DFT results

Task: estimate the DFT (r2SCAN) result for ordered AlP0.4As0.2Sb0.4 (R3m, No. 160) (-1% isotropic strain within the (0001) plane).
Answer: cell volume per atom 24.0 A^3/atom

Q: What does r2SCAN+D3(BJ) give for gallium niobate (GaNbO4) (Cmcm, No. 63)?
A: The cell volume per atom is 12.4 A^3/atom.
In experiments on GaNbO4 (C2), the volume is 12.59 Å³/atom (diffraction).

Q: What does PET-OMat-S+D3(BJ) (machine-learned potential) give for Zr3PbO8 (P-43m)?
A: The cell volume per atom is 11.6 A^3/atom.

Q: What does DFT (PBEsol) give for cuprous chromite (CuCrO2) (Cmcm, No. 63)?
A: The cell volume per atom is 10.5 A^3/atom.
When CuCrO2 (R-3m) is measured, the volume is 10.91 Å³/atom (diffraction).